First-principles data

Compound	Space group	Case	Theory	Mean atomic volume [A^3/atom]	expt.
monoclinic Ni₃Sb₂PCl	C2, #5	-1% uniaxial strain along [001]	SevenNet-l3i5 (machine-learned potential)	17.5	-
hexagonal Fe₇Ge₄	P-6m2, #187	-	PET-OMat-S (machine-learned potential)	12.9	-
HfZrNi2Al2	Amm2	+1% biaxial strain in the (001) plane	GGA-PBEsol	15.6	-
hexagonal Ni₂In	-	at 8 GPa	PET-OMAD-S (machine-learned potential)	12.8	Ni2In (P63/mmc) at ambient pressure: volume = 12.97 Å³/atom (diffraction)
rhombohedral AgNiPBr	R3m, #160	-	PET-OMat-S (machine-learned potential)	18.9	-
Rb2AuCuO4	Amm2	-	SevenNet-0 (machine-learned potential)	21.4	-
orthorhombic ordered W₀.₅Mo₀.₅N	Pmma, #51	-	GGA-PBE	10.1	-
CdI2-type PtSe₂	-	-	DFT-LDA	19.5	volume = 20.18 Å³/atom (diffraction)